DFT results

compound & symmetry & system & theory & remark & result & experimental value \\
\hline
BaMg$_{2}$PAs & P4mm, no. 99 & - & GGA-PBEsol & - & calculated smallest direct gap 1.170 eV & - \\
Pb4C3Ge & P-43m & +0.75% uniaxial strain along [110] & PET-MAD-S 1.6 (machine-learned potential) & - & volume 22.0 Å³/atom & - \\
ordered Ge$_{0.5}$Si$_{0.5}$O$_{2}$ & P6$_{3}$, no. 173 & -2% equibiaxial strain in (0001) & GGA-PBE & - & strain normal to the (0001) plane 0.620 % & - \\
half-Heusler NbCoSb & F-43m & +2.4% biaxial strain in the (001) plane & vdW-DF2 & doubtful: the average over energy may be far from the value at the Fermi level itself, and can even change the other way & density of states within about 0.2 eV of the Fermi level 1.867 states/eV per atom & - \\
CsCl-type FeAl & - & at 7.5 GPa & LDA & - & net magnetic moment 0.33 μB/atom & - \\
Li2GeWO6 & R-3 & +3.6% biaxial strain in the (10-10) plane, other dimensions held & HSE06@PBE & - & calculated band gap 3.82 eV & - \\
ordered Ga$_{0.5}$Al$_{0.5}$As & Cm, no. 8 & -1.6% uniaxial deformation along [100] & TPSS & - & calculated smallest direct gap 1.282 eV & - \\
ordered ZnS$_{0.5}$Se$_{0.5}$ & P3m1, no. 156 & - & r²SCAN & - & lattice constant a 3.906 Å; lattice constant c 25.57 Å; density 4.755 g/cm³; mean distance to the nearest neighbour 2.371 Å; shortest distance from Se to its first shell of neighbours 2.420 Å; longest distance from Se to its first shell of neighbours 2.451 Å & - \\
wurtzite GaN & P63mc & +2% biaxial strain in the (0001) plane & GW (G0W0 from PBE) & - & calculated band gap 2.49 eV & unstrained GaN (P63mc): band gap 3.3 eV (298 K) \\
MoNbSi$_{6}$Ta & P222$_{1}$ & P2221 chemical order, 100% hetero-pairs & GGA-PBEsol & - & volume 14.0 Å³/atom & - \\
ZrMoN$_{2}$ & P-3m1, no. 164 & - & PET-OMat-S (machine-learned potential) & - & volume 11.2 Å³/atom & - \\
CuGaAsCl & I2$_{1}$2$_{1}$2$_{1}$, no. 24 & -0.8% equibiaxial strain in (100) & HSE & - & calculated smallest direct gap 1.413 eV & - \\
W$_{2}$Mo$_{2}$S$_{7}$Se & P3m1, no. 156 & - & PBE+D3(BJ) & - & lattice constant a 3.166 Å; lattice constant c 24.38 Å; density 6.773 g/cm³; mean distance to the nearest neighbour 2.414 Å; shortest distance from S to its first shell of neighbours 2.394 Å; longest distance from S to its first shell of neighbours 2.410 Å & - \\
SnSi$_{11}$ & C2, no. 5 & - & GGA-PBE & - & volume 21.6 Å³/atom & - \\
YScAlN3 & P3m1 & - & GGA-PBE & - & static dielectric constant 44.7 & - \\
Cs2BaPbCl6 & P4/mmm & at 2 GPa & MACE-MPA-0 (machine-learned potential) & - & volume 37.9 Å³/atom & - \\
Ba$_{2}$BiTaO$_{6}$ & R-3, no. 148 & - & GGA-PBEsol & - & calculated smallest direct gap 2.548 eV & Ba2BiTaO6 (R-3): band gap 3.2 eV (film, 40 nm, optical absorption) \\
ordered Sn$_{0.125}$Si$_{0.375}$Ge$_{0.5}$ & P-43m, no. 215 & -1% equibiaxial strain in (001) & GGA-PBE & - & calculated band gap 0.25 eV & - \\
SnWS$_{4}$ & Imma, no. 74 & - & r²SCAN & doubtful: it includes the strain energy of another functional's geometry & formation energy -0.51 eV/atom & - \\
ZrGeTe & P4/nmm & -1.2% uniaxial strain along [001] & PBE+D3(BJ) & - & energy relative to the unstrained cell 1.524 meV/atom; uniaxial stress, positive in tension -1.939 GPa & - \\
rock-salt KCl & Fm-3m, no. 225 & - & PBE+D3 & - & Poisson's ratio (Hill average) 0.253; longitudinal speed of sound in a polycrystal 3.812 km/s; transverse speed of sound in a polycrystal 2.191 km/s; elastic Debye temperature 226.9 K & Poisson's ratio 0.259 (298.15 K), longitudinal speed of sound 3.92 km/s (298 K), transverse speed of sound 2.18 km/s (sylvite, isotropic polycrystalline average), Debye temperature 227 K (from elastic constants at ordinary temperatures) \\
Pb3CdSeTe3 & Pmmm & -3.6% uniaxial strain along [010] & GGA-PBEsol & doubtful & energy relative to the unstrained cell 17.14 meV/atom & - \\
CdZn2S2Te & Imm2 & - & r2SCAN+D3(BJ) & - & mean electron effective mass 0.14 m_e & - \\
ordered Hf$_{0.5}$Zr$_{0.5}$N & P4/mmm, no. 123 & uniaxial ε_[100] = +2%, ε$_{⊥}$ = 0 & SevenNet-0 (machine-learned potential) & without LO-TO splitting & highest zone-center phonon frequency 370 cm-1 & - \\
Ga$_{2}$InAl$_{2}$N$_{5}$ & R3m, no. 160 & under biaxial strain of +2% in the (0001) plane, other dimensions fixed & GGA-PBE & - & calculated band gap 1.06 eV & - \\
In$_{3}$Cu$_{5}$O$_{4}$ & Cm, no. 8 & under biaxial strain of -3% in the (010) plane, other dimensions fixed & GGA-PBEsol & - & mean distance to the nearest neighbour 1.894 Å; shortest distance from O to its first shell of neighbours 1.773 Å; longest distance from O to its first shell of neighbours 1.865 Å & - \\
RuPd$_{3}$Si$_{8}$ & C2/m, no. 12 & at 4.5 GPa & GGA-PBE & - & volume 15.4 Å³/atom & - \\
RuCo$_{3}$Ni & R3m, no. 160 & - & PET-OMat-S (machine-learned potential) & - & shear modulus (Hill average) 104.2 GPa; Young's modulus (Hill average) 266.0 GPa; elastic constant C11 375.6 GPa; elastic constant C12 141.0 GPa; elastic constant C13 95.43 GPa; elastic constant C33 370.5 GPa & - \\
La2RuFeSi2 & P-4m2 & - & GGA-PBEsol & - & formation energy -0.70 eV/atom & - \\
Pb$_{2}$TiZrO$_{6}$ & P4/mmm, no. 123 & - & LDA & - & calculated band gap 1.60 eV & - \\
Na2Li2TeSe3 & P3m1 & at 1.5 GPa & GGA-PBE & - & volume 23.1 Å³/atom & - \\
Mo$_{2}$Ga$_{5}$ & P4/mbm, no. 127 & +1.8% shear, axes [100] and [001] & GGA-PBE & - & mean distance to the nearest neighbour 2.697 Å; shortest distance from Mo to its first shell of neighbours 2.681 Å; longest distance from Mo to its first shell of neighbours 2.818 Å & - \\